Calculated properties

crystal  symmetry  functional  volume [A^3/atom]  expt.
CdGePAs  #9  SevenNet-l3i5 (machine-learned potential)  24.7  -
TiMnCu$_{4}$Ga$_{2}$  #123  r2SCAN  13.2  -
In$_{2}$AlSb$_{3}$  #59  PBEsol  25.7  -
ScZrFeGe$_{2}$  #12  PBEsol  16.5  -
Ti$_{3}$Nb$_{2}$  #139  PET-MAD-S 1.6 (machine-learned potential)  17.5  -
ordered Mg$_{0.75}$Zn$_{0.25}$Se$_{0.625}$S$_{0.125}$Te$_{0.25}$  #42  HSE06  26.5  -
Cd2Zn3SeSTe3  Cm  PBEsol  27.3  -
KZnP  #194  MACE-MPA-0 (machine-learned potential)  25.4  volume = 24.48 Å³/atom (diffraction)